Computed values

[MS-B86bl] orthorhombic CoPt intermetallic in No. 62: average volume per atom = 13.2 A^3/atom; vs observed: CoPt (P4/mmm): volume 13.34 Å³/atom (diffraction)
[TM] LaInS2 in R-3m: average volume per atom = 28.2 A^3/atom
[DFT-PBEsol] Mg3Zn3S2Se4 in P3m1, at 2 GPa: average volume per atom = 22.3 A^3/atom
[MACE-MPA-0 (machine-learned potential)] cubic barium scandium molybdenum oxide (Ba2ScMoO6) in No. 225: average volume per atom = 14.3 A^3/atom
[SevenNet-0 (machine-learned potential)] tetragonal Ni4CoAl5 intermetallic in No. 123: average volume per atom = 11.9 A^3/atom
[PET-OMat-S (machine-learned potential)] MgAg2SiTeSe3 in Cm: average volume per atom = 27.3 A^3/atom
[rev-vdW-DF2] trigonal ordered Nb0.5Ta0.5S0.25Se1.75 in No. 156: average volume per atom = 21.4 A^3/atom
[r2SCAN+D3(BJ)] triclinic hafnium zirconium tin sulfide (Hf2ZrSnS8) in No. 1: average volume per atom = 22.6 A^3/atom